As measured, CuAl (C2/m) has a volume of 14.03 Å³/atom (diffraction).
Q: What does PBEsol give for CuAl (space group P-6m2)?
A: The volume per atom is 13.2 Å3/atom.

Task: estimate the PBE result for antifluorite Li2S (space group Fm-3m).
Answer: calculated energy gap 3.38 eV

In experiments on unstrained PtAl2 (Fm-3m), the volume is 17.20 Å³/atom (diffraction).
Q: What does MEAM (force field) give for CaF2-type platinum dialuminide ((110) plane strained biaxially by +4.5%)?
A: The volume per atom is 16.1 Å3/atom.

When unstrained SnS2 (P-3m1) is measured, the highest zone-centre phonon is 339 cm⁻¹ (single crystal, room-temperature far-infrared reflectivity).
Q: What does PBE+D3(BJ) give for 1T-stannic sulfide ((0001) plane strained biaxially by -0.5%) (remark: without LO-TO splitting)?
A: The highest optical phonon frequency at Γ is 336 cm^-1.